We ran r2SCAN meta-GGA on Mn₅CrTi₆ (Cmmm, orthorhombic) (remark: doubtful) and found that its formation energy from the elements is -0.11 eV/atom.
When Al₂CoIr₂HfTi₂ (P-4m2, tetragonal) is calculated with HSE06 hybrid DFT, the formation energy from the elements is -0.71 eV/atom.
We ran DFT (PBEsol) on InLi₂CuF₆ (R3, rhombohedral) and found that its formation energy from the elements is -2.32 eV/atom.
We ran DFT (PBEsol) on IrTiGe (Pnma, orthorhombic) and found that its formation energy from the elements is -0.76 eV/atom.
We ran HSE06 hybrid DFT on GaPdSc (P-62m, hexagonal) (remark: doubtful: it includes the strain energy of another functional's geometry) and found that its formation energy from the elements is -1.00 eV/atom.
When Ni₅Ti (C2/m, monoclinic) is calculated with vdW-DF-cx (remark: doubtful: it includes the strain energy of another functional's geometry), the formation energy from the elements is -0.32 eV/atom.
When LiTlO (Pmmn) is calculated with HSE06 hybrid DFT, the formation energy from the elements is -1.19 eV/atom.
We ran DFT (PBEsol) on ordered Hf₃Zr₀.₅Ti₀.₅N (P4/mmm, tetragonal) and found that its formation energy from the elements is -0.77 eV/atom.
When In₃SrBa₂Ge₃H₃ (R3, rhombohedral) is calculated with DFT-LDA (remark: doubtful: it includes the strain energy of another functional's geometry), the formation energy from the elements is -0.51 eV/atom.
When IrGe (C2/m, monoclinic) is calculated with RPA@r2SCAN (remark: doubtful: it includes the strain energy of another functional's geometry), the formation energy from the elements is -0.19 eV/atom. Experimentally, IrGe (Pnma) has a formation enthalpy of -66.21 kJ/mol (direct synthesis calorimetry).
We ran AM05 on PbAu₂ (Fm-3m, cubic) and found that its formation energy from the elements is 0.26 eV/atom. In the lab, PbAu2 (Fd-3m) shows a formation enthalpy of -9.29 kJ/mol, or -0.0321 eV per atom (at 298 K, by solution calorimetry in liquid lead).
When BiSnAu (R-3m, rhombohedral) is calculated with rVV10, the formation energy from the elements is 0.02 eV/atom.